First-principles data

r2SCAN shifted to the HSE06 gap predicts that orthorhombic Ca$_{3}$ZnO$_{4}$ in No. 65 has an absorption threshold for vertical transitions at α = 1 μm⁻¹ of 4.74 eV, a calculated optical absorption onset relative to E$_{g}$ of 0.07 eV, an absorption threshold for vertical transitions at α = 10 μm⁻¹ of 5.58 eV, a linear absorption coefficient (direct transitions, 589 nm) of 0.00 per μm and an ideal solar cell efficiency for a 0.5 μm thick absorber with direct absorption only of 0.0 %.
r2SCAN meta-GGA gives Mg6Ga2Al in C2/m a gallium 4s occupation number per atom of 1.6, an occupied Ga 4s band centre relative to E$_{F}$ of -6.09 eV, a gallium 4p occupation number per atom of 3.2, an occupied Ga 4p band centre relative to E$_{F}$ of -2.85 eV, an aluminum 3p occupation number per atom of 2.7 and an occupied Al 3p band centre relative to E$_{F}$ of -3.20 eV.
r2SCAN meta-GGA predicts that rhombohedral SrNbF$_{6}$ in No. 166 has an E$_{form}$ of -3.62 eV per atom.
r2SCAN meta-GGA predicts that KSbO3-type La$_{3}$Ir$_{3}$O$_{11}$ has a La 5d projected DOS at the Fermi level (states/eV per La atom) of 0.023, a La 4f projected DOS at the Fermi level (states/eV per La atom) of 0.012, an Ir 5d projected DOS at the Fermi level (states/eV per Ir atom) of 0.75 and an O 2p projected DOS at the Fermi level (states/eV per O atom) of 0.14.
r2SCAN meta-GGA gives orthorhombic ZrCo$_{2}$Sn$_{2}$ in No. 59 a V$_{zz}$(Zr) of -6.00 ×10²¹ V/m², a Zr-site field-gradient asymmetry parameter of 0.89, a Zr quadrupolar coupling magnitude of 25.6 MHz and a Zr NQR frequency ν$_{NQR}$ (highest line) of 6.88 MHz.
r2SCAN meta-GGA predicts that orthorhombic LaMg$_{2}$Ni in No. 63 has an atomic volume of 22.3 Å³ per atom. Experimentally, it has a volume of 22.75 Å³/atom (diffraction).
r2SCAN meta-GGA predicts that monoclinic CaPt$_{2}$In$_{2}$ in No. 11 has a ρλ along the worst axis of 39.4 ×10⁻¹⁶ Ω m².
r2SCAN meta-GGA predicts that orthorhombic Cu$_{6}$GaAl in No. 25 has a modulus of elasticity in shear of 50.3 GPa, a Young's modulus of 136 GPa, a Poisson's ratio of 0.35, a density ρ of 8.21 g cm⁻³, a bulk modulus under hydrostatic loading of 151 GPa and an A$_{U}$ of 0.63.
HSE06 hybrid DFT gives Li3RaAs2 in C2/m a calculated minimum vertical gap between the valence and conduction bands of 1.19 eV, a calculated SOC-corrected band gap of 0.78 eV and a calculated lowest direct energy gap with spin–orbit effects of 1.18 eV.
r2SCAN+SOC gives NaH5P2O6 in Cc a spin splitting of the valence band of 0.00 meV and a conduction-band spin splitting Δ$_{c}$ of 0.00 meV.
r2SCAN+rVV10 predicts that La2Au2Sb in P4/mbm has an interband part of Im ε(ω) at a photon energy of 0.5 eV of 34, an interband part of Im ε(ω) at a photon energy of 0.75 eV of 33, an interband part of Im ε(ω) at a photon energy of 1 eV of 42, an interband part of Im ε(ω) at a photon energy of 1.25 eV of 31, an interband part of Im ε(ω) at a photon energy of 1.5 eV of 23 and an interband part of Im ε(ω) at a photon energy of 2 eV of 17.
r2SCAN+rVV10 predicts that tetragonal Ca$_{3}$BiTe$_{4}$ in No. 139 has an atomic volume of 32.7 Å³ per atom.
r2SCAN+rVV10 predicts that C8H7ClO in P212121 has a carbon 2p occupation number per atom of 2.8, a barycentre of the filled part of the C 2p band referenced to the valence band edge E$_{v}$ of -4.59 eV, a hydrogen 1s occupation number per atom of 0.7, a barycentre of the filled part of the H 1s band referenced to the valence band edge E$_{v}$ of -5.16 eV, an oxygen 2p occupation number per atom of 4.6 and a barycentre of the filled part of the O 2p band referenced to the valence band edge E$_{v}$ of -2.98 eV.
r2SCAN+rVV10 gives orthorhombic VC$_{10}$N$_{2}$H$_{8}$F$_{3}$ in No. 23 an atomic volume of 9.7 Å³ per atom. Experiment gives VC10N2H8F3 (I222) a volume of 9.64 Å³/atom (150 K, diffraction).
r2SCAN meta-GGA predicts that tetragonal AcVO$_{4}$ in No. 141 has an E$_{hull}$ of 0.0 meV atom⁻¹, a cohesive energy of 6.55 eV per atom, a density ρ of 5.79 g cm⁻³ and a formation energy E$_{f}$ calculated with spin–orbit coupling (SOC) of -3.289 eV per atom.
r2SCAN+rVV10 gives tetragonal La$_{4}$PSe$_{3}$ in No. 139 an E$_{form}$ of -2.20 eV per atom.